When (ClO2)SbF6 (P2/c, no. 13) is calculated with r2SCAN+rVV10, the effective electron mass at 10° to the a direction is 1.4 mₑ and the electron effective mass at 10° from the normal to the ab plane is 8.3 mₑ.
When RhAg8 (I4/mmm) is calculated with DFT (r2SCAN), the atomic volume is 16.8 Å3/atom.
We ran DFT (r2SCAN) on BaPdZrS3 (P21/m, no. 11) and found that its second-order elastic constant C11 is 76.1 GPa, its second-order elastic constant C12 is 39.9 GPa, its second-order elastic constant C13 is 59.0 GPa, its second-order elastic constant C22 is 133 GPa, its second-order elastic constant C23 is 50.2 GPa and its second-order elastic constant C33 is 101 GPa.
When Lu2MgGe2 (P4/mbm, no. 127) is calculated with DFT (r2SCAN), the DOS at the Fermi level is 0.24 per eV per atom.
When K2VI5 (C2, no. 5) is calculated with hybrid DFT (HSE06), the theoretical bandgap is 2.29 eV.
When CaYTe2 (R-3m, no. 166) is calculated with r2SCAN+rVV10, the atomic volume is 30.1 Å3/atom.
We ran DFT (r2SCAN) on ZrCoPdIn (F-43m, no. 216) and found that its interband imaginary permittivity ε″ at 3 eV is 12 and its interband imaginary permittivity ε″ at 5 eV is 11.
When NaPrP2S6 (P21/c) is measured, the volume is 22.27 Å³/atom (298 K, diffraction). When NaPrP2S6 (P21/c, no. 14) is calculated with DFT (r2SCAN), the atomic volume is 22.9 Å3/atom.